DFT results

O8 Sn1 W3 (R-3) was studied in revPBE, where its density of states within about 0.4 eV of the Fermi energy equals 0.470 states/eV per atom.
Al1 Mg1 (Fd-3m) was studied in rSCAN, where its density of states within about 0.4 eV of the Fermi energy equals 0.441 states/eV per atom.
ordered Zr0.5Hf0.5GeS4 (Immm) was studied in r²SCAN, where its density of states within about 0.4 eV of the Fermi energy equals 0.155 states/eV per atom.
germanium telluride (GeTe) (F-43m) was studied in DFT-LDA, where its density of states within about 0.4 eV of the Fermi energy equals 0.301 states/eV per atom and its ΔE relative to the B1 phase equals 360.9 meV/atom.
C1 N5 Ti6 (C2/m) (-1% biaxial strain in the (100) plane) was studied in r²SCAN, where its density of states within about 0.4 eV of the Fermi energy equals 0.349 states/eV per atom, its strain energy per atom equals 3.843 meV/atom and its half-trace of the in-plane stress tensor (compression negative) equals -6.219 GPa.
filled skutterudite CaOs4Sb12 (Im-3) was studied in WC (remark: doubtful), where its density of states within about 0.4 eV of the Fermi energy equals 0.525 states/eV per atom.
Within GGA-PBEsol, Sc2Fe17C3 (R-3m) is found to have a density of states within about 0.4 eV of the Fermi energy of 1.064 states/eV per atom, a spin polarization P close to the Fermi level of -6.06 % and a largest single-site spin moment (m_max) of 2.322 μB.
I2 In2 P2 Zn1 (R3m) was studied in r²SCAN, where its density of states within about 0.4 eV of the Fermi energy equals 0.311 states/eV per atom.
ordered PdTe0.5Se0.5S (P21) (at 6 GPa) was studied in GGA-PBE, where its density of states within about 0.4 eV of the Fermi energy equals 0.546 states/eV per atom.
N7 Ti6 Zr1 (C2/m) was studied in GGA-PBEsol, where its density of states within about 0.4 eV of the Fermi energy equals 0.404 states/eV per atom.
ordered Ta0.5Nb0.5C (R-3m) was studied in WC, where its density of states within about 0.4 eV of the Fermi energy equals 0.327 states/eV per atom.
Ag6 Mg1 O4 (P63mc) was studied in r²SCAN (remark: doubtful), where its density of states within about 0.4 eV of the Fermi energy equals 0.140 states/eV per atom.
N7 Nb1 Ti6 (R-3m) (-1.5% uniaxial strain along [0001]) was studied in GGA-PBE, where its density of states within about 0.4 eV of the Fermi energy equals 0.428 states/eV per atom, its strain energy per atom equals 2.745 meV/atom and its uniaxial stress (+ tensile, − compressive) equals -5.716 GPa.
Cd1 Pd2 (P63/mmc) was studied in SCAN, where its density of states within about 0.4 eV of the Fermi energy equals 0.585 states/eV per atom.
Within LDA (VWN), CdI2-type iron(II) iodide is found to have a density of states within about 0.4 eV of the Fermi energy of 1.191 states/eV per atom and a largest single-site spin moment (m_max) of 3.390 μB. Measurements on FeI2 (P-3m1) find an ordered moment of 3.7 μB (for Fe).
ordered Hf0.5Zr0.5NbO4 (Amm2) (+1% biaxial strain in the (001) plane) was studied in r²SCAN (remark: doubtful: the average over energy may be far from the value at the Fermi level itself, and can even change the other way), where its density of states within about 0.4 eV of the Fermi energy equals 0.553 states/eV per atom.
Within r²SCAN, C5 Ge9 Si2 (Pm) is found to have a density of states within about 0.4 eV of the Fermi energy of 0.253 states/eV per atom.
ZrV3Si8 (C222) was studied in GGA-PBE, where its density of states within about 0.4 eV of the Fermi energy equals 0.414 states/eV per atom.
Co3 Ni1 Si8 (Cmmm) (-4.5% biaxial strain in the (001) plane) was studied in DFT-LDA, where its density of states within about 0.4 eV of the Fermi energy equals 0.255 states/eV per atom.
Within GGA-PBEsol, MnFeNi (I4mm) is found to have a density of states within about 0.4 eV of the Fermi energy of 1.235 states/eV per atom and a largest single-site spin moment (m_max) of 2.110 μB.
Mn1 Mo1 N2 (P-6m2) (+2% biaxial strain in the (11-20) plane) was studied in GGA-PBEsol, where its density of states within about 0.4 eV of the Fermi energy equals 0.465 states/eV per atom, its largest single-site spin moment (m_max) equals 2.159 μB, its strain energy per atom equals 15.09 meV/atom and its half-trace of the in-plane stress tensor (compression negative) equals 12.72 GPa.
Within r²SCAN, Lu2Zn17 (R-3m) (+2.4% biaxial strain in the (0001) plane, other dimensions held) is found to have a density of states within about 0.4 eV of the Fermi energy of 0.222 states/eV per atom, a strain energy per atom of 12.11 meV/atom and a half-trace of the in-plane stress tensor (compression negative) of 5.032 GPa.
Within r²SCAN, C1 Ca2 Hg2 Te1 (P-6) is found to have a density of states within about 0.4 eV of the Fermi energy of 0.276 states/eV per atom.
ReSnS2Te2 (Imm2) was studied in r²SCAN, where its density of states within about 0.4 eV of the Fermi energy equals 0.363 states/eV per atom.